DFT results

Compound & Space group & Case & Method & Calculated Eg [eV] & experiment \\
\hline
AlAg6 & C2/m & - & SG4 & 0.00 & - \\
LaZr3 & Cmmm & - & HSE06 & 0.00 & - \\
GaMnV & I4mm & - & LDA (VWN) & 0.00 & - \\
AuTa & P4/mmm & lattice parameters set to TaPt values & PBEsol & 0.00 & - \\
In2YCsI6 & R3 & - & evGW0@r2SCAN & 4.09 & - \\
Zn2MgO3 & I-4m2 & external pressure of 4 GPa & HSE06 & 3.12 & Zn2MgO3 (alloy, P63mc): band gap 3.99 eV (film, optical transmission) \\
Zn2Be2STe3 & P-4m2 & - & SCAN & 1.69 & - \\
ZnMnSr2O2Te2 & Cm & - & r2SCAN+rVV10 & 1.87 & - \\
PdCaH6 & R-3m & - & PBEsol+SOC & 0.90 & - \\
CaPbHf2O6 & Imm2 & - & HSE06 & 4.49 & - \\
ZnCd2CaTe4 & R3m & - & rVV10+U & 0.77 & - \\
AgCa3Sr & Pm-3m & - & HSE06 & 0.00 & - \\
Bi2OS2 & P4/nmm & +3% (110) biaxial strain & LDA & 0.78 & unstrained Bi2OS2 (tetragonal layered, CeOBiS2 type, P4/nmm): band gap 0.99 eV (powder, diffuse reflectance) \\
TaLa3O7 & Cmcm & lattice parameters set to Y3TaO7 values & HSEsol & 5.22 & unstrained TaLa3O7 (orthorhombic weberite, Cmcm): band gap 4.6 eV \\
AuCs3F6 & P-1 & external pressure of 4 GPa & LDA & 1.08 & - \\
CaTiPt2In & I-4m2 & - & HISS & 0.00 & - \\